Compound  Space group  Case  Method  Volume [Å³ per atom]  expt.
Au8 Fe1 Mn1 Sc2  I4/mmm  -  PET-OMat-S (machine-learned potential)  17.7  -
Hg2 Mg1 S1 Se2  P3m1  -  HSE06 hybrid DFT  27.2  -
Ca1 O6 Pb2 Pt1  Cmmm  at 5 GPa  HSE06 hybrid DFT  13.4  -
molybdenum diphosphide  Cmc2_1  -2% biaxial strain parallel to (100)  r2SCAN meta-GGA  14.4  -
Br2 Cd3 Cl1 Sb1  Pm  -  r2SCAN meta-GGA  37.6  -
BeZnS2  P-4m2  +3% biaxial strain in the (001) plane  r2SCAN meta-GGA  17.4  -
Ge3 S2 Se2 Sn3 Te2  Cm  -  optB88-vdW  28.3  -
Ag1 Cu3 Ni2  P6/mmm  -  vdW-DF3-opt2  12.9  -
GaAlN2  P4/mmm  +1% biaxial strain in the (100) plane  r2SCAN meta-GGA  9.0  -
TiRh2Al3  Pm  -  DFT-LDA  14.1  -
stannite Cu2CdSiTe4  I-42m  -  PET-MAD-S 1.6 (machine-learned potential)  28.0  -
Ag2 Mg2 P4 Sr3  P-3m1  -1% biaxial strain parallel to (10-10)  r2SCAN meta-GGA  23.0  -
Li2 Na1 S2 Se2 V1  Cmm2  -  DFT (PBEsol)  30.9  -
O7 Si2 Sr1 Zr1  C2  -  DFT (PBEsol)  12.9  O7 Si2 Sr1 Zr1 (P21/c): volume = 13.28 Å³/atom (295 K, diffraction)
galena (lead monosulfide)  Fm-3m  -  PET-MAD-S 1.6 (machine-learned potential)  26.8  volume = 25.86 Å³/atom (120 K, diffraction)
Lu1 Sb1 Se1  I4/mmm  -  r2SCAN meta-GGA  24.5  -
orthorhombic nickel monogermanide  -  +1.6% biaxial strain parallel to (010)  r2SCAN meta-GGA  13.4  unstrained NiGe (Pnma): volume = 13.40 Å³/atom (diffraction)
TiSnO4  I-4m2  -  AM05  13.0  -
Br4 Fe1 Li1  I-4  -  DFT (PBEsol)  30.5  -
As1 Co3 Mg2  R-3m  -  rev-vdW-DF2  13.4  -
Al1 Co1 Ta1  Imma  -  r2SCAN meta-GGA  13.7  -
ordered PbS0.6Se0.4  R-3m  -  DFT-LDA  26.1  -
cadmium hafnate  R-3  -  SCAN+rVV10  12.9  -
Cl1 I2 Sc1  Cm  -  HSE06+D3(BJ)  39.1  -
Mn2 Si2 Y1  Fmmm  -  r2SCAN+rVV10  15.7  -
Sr2Au3Ge  R-3m  -  r2SCAN+rVV10  22.2  -
ordered Sc0.5Al0.5N  P-4m2  at 4 GPa  WC  12.0  -
SiBr4  I-42m  at 1 GPa  r2SCAN+D3(BJ)  30.5  SiBr4 (P21/c) at ambient pressure: volume = 33.91 Å³/atom (147 K, diffraction)
NiB  Cmcm  -  DFT-LDA  7.7  volume = 8.02 Å³/atom (diffraction)
Cu1 Li1 P2  C2/m  -  PET-MAD-S 1.6 (machine-learned potential)  17.9  -
Pt3Cu  P4/mmm  -  r2SCAN meta-GGA  14.4  -
ordered Cd0.2Zn0.8Se0.2Te0.8  R3m  +2.4% biaxial strain parallel to (10-10)  PET-MAD-S 1.6 (machine-learned potential)  29.4  -